Simulation summary

According to GGA-PBE, α-AgSbS2 [C2/c] has a density of 4.93 g/cm3, an energy relative to the most stable decomposition products of -8 meV per atom and a cohesive energy of 3.04 eV per atom. In the lab, it shows a density of 5.25 g/cm³ (miargyrite). At the r²SCAN level, Li3BiF6 [P2_1/m] shows a mean atomic volume of 11.1 Å³/atom. At the r2SCAN+U level, cotunnite-type UO2 shows a largest site-resolved magnetic moment of 1.68 Bohr magnetons, a J_s of 0.00 T and an energy gain of the FM state over the most stable alternative spin configuration of -5 meV per magnetic atom. Measurements on UO2 (Fm-3m) find an ordered moment of 1.82 μB (for U, neutron diffraction). According to HSE, Lu3InO6 [C2/m] has a net magnetic moment μ of 0.00 Bohr magnetons per atom. According to GGA-PBE, Ni9Ga [P-1] has a B_0 of 191 GPa. At the GGA-PBE level, BaSb2 [P2_1/m] shows a density of 5.84 g/cm3, an energy relative to the most stable decomposition products of -7 meV per atom, a cohesive energy of 3.17 eV per atom and a N(E_F) of 0.137 per eV per atom. At the r²SCAN level, ZrOTe [P4/nmm] shows a density of 6.28 g/cm3, an energy relative to the most stable decomposition products of 34 meV per atom and a cohesive energy of 5.97 eV per atom. According to GGA-PBE, Hg2OI [C2/c] has a density of 8.03 g/cm3, an energy relative to the most stable decomposition products of 7 meV per atom and a cohesive energy of 1.48 eV per atom. At the an optimally tuned hybrid (PBE-based, with a spin-orbit correction) level, LiThNSe [P4/nmm] shows a calculated E_g^dir − E_g (optimally tuned hybrid) of 0.00 eV. According to r2SCAN+U, Lu2NiMnO6 [P21/c] has a largest site-resolved magnetic moment of 2.70 Bohr magnetons, a J_s of 0.55 T and an energy gain of the FM state over the most stable alternative spin configuration of 4 meV per magnetic atom. Measurements on Lu2NiMnO6 (P21/c) find a saturation moment per atom of 0.52 μB (2.5 K, magnetometry). At the GGA-PBE level, HfMn2 [Fd-3m] shows a density of 11.28 g/cm3, an energy relative to the most stable decomposition products of -91 meV per atom, a cohesive energy of 4.97 eV per atom and a N(E_F) of 0.81 per eV per atom. According to r2SCAN+U, Cr2GeO5 [C2/c] has a net magnetic moment μ of 0.00 Bohr magnetons per atom. According to HSE, scheelite-type HfGeO4 has a calculated band gap of 6.24 eV. According to rev-vdW-DF2, Pt2SeBr2 [I-4m2] has a net magnetic moment μ of 0.00 Bohr magnetons per atom. At the DFT (HSE06) level, LaCrO3 [R-3c] shows a HSE06 generalized Kohn–Sham gap underlying the G₀W₀ calculation of 4.49 eV. At the GGA-PBEsol level, ThFe2B2 [I4/mmm] shows a mean atomic volume of 12.6 Å³/atom. At the HSE level, RbK2AgO2 [Pnnm] shows a mean atomic volume of 23.9 Å³/atom. At the the free ion's multiplets level, EuScO3 [R-3] shows a free-ion μ_eff of the f ion at 300 K of 3.1 Bohr magnetons. At the r2SCAN+U level, CuIn2TiO6 [Pmmn] shows a net magnetic moment μ of 0.00 Bohr magnetons per atom. According to HSE, Ba2Lu2O5 [Ima2] has a mean atomic volume of 17.9 Å³/atom. At the r2SCAN+U, with Eu²⁺ and U = 5 eV level, Eu2SeF2 [P-3m1] shows a r2SCAN+U band gap including 4f electrons of 2.05 eV. At the r2SCAN+U level, SrCr(BO3)2 [P-1] (remark: the magnetic order is undecided) shows a largest site-resolved magnetic moment of 1.75 Bohr magnetons, a J_s of 0.21 T and an energy gain of the FM state over the most stable alternative spin configuration of 0.0 meV per magnetic atom. At the r²SCAN level, antifluorite Ca2Ge shows an E_f of -0.72 eV per atom. At the r2SCAN+rVV10 level, TlAgTe [Pnma] shows an E_f of -0.24 eV per atom. Measurements on TlAgTe (Pnma) find a formation enthalpy of -62.8 kJ/mol (298 K, EMF). At the HSE level, ZnAl3TiN5 [P3m1] shows a net magnetic moment μ of 0.00 Bohr magnetons per atom. According to GGA-PBE, Ta5RuB4 [Pmmn] has a density of 14.16 g/cm3, a cohesive energy of 7.94 eV per atom and a N(E_F) of 0.47 per eV per atom. At the GGA-PBE level, RbLiSn2 [Fd-3m] shows a density of 3.73 g/cm3, an energy relative to the most stable decomposition products of 38 meV per atom and a cohesive energy of 2.45 eV per atom. According to HSE, LuCd2NbO6 [R-3] has a mean atomic volume of 13.2 Å³/atom. At the GGA-PBE level, CsMn2Sb2 [I4/mmm] shows a largest site-resolved magnetic moment of 3.60 Bohr magnetons, a J_s of 0.00 T, an unsigned degree of spin polarisation at E_F of 0.0 % and an energy gain of the FM state over the most stable alternative spin configuration of -178 meV per magnetic atom. At the HSE level, GdAlWO6 [Pna2_1] shows a calculated band gap of 4.92 eV. According to r2SCAN+rVV10, Cs2SnGeBr6 [Pm] has a density of 4.27 g/cm3, an energy relative to the most stable decomposition products of 20 meV per atom and a cohesive energy of 3.09 eV per atom. At the r2SCAN+rVV10 level, Rb2Mo3AuAs3 [P2_1/m] shows an E_f of -0.30 eV per atom.